Calculated properties

CaZn<sub>2</sub>Sb<sub>2</sub> [No. 164], at 3 GPa
functional: r2SCAN
lattice constant a: 4.373 Å
lattice constant c: 7.308 Å
density: 5.684 g/cm³
mean distance to the nearest neighbour: 2.755 Å
shortest distance from Ca to its first shell of neighbours: 3.141 Å
longest distance from Ca to its first shell of neighbours: 3.141 Å
experiment: CaZn2Sb2 (P-3m1) at ambient pressure: a = 4.441 Å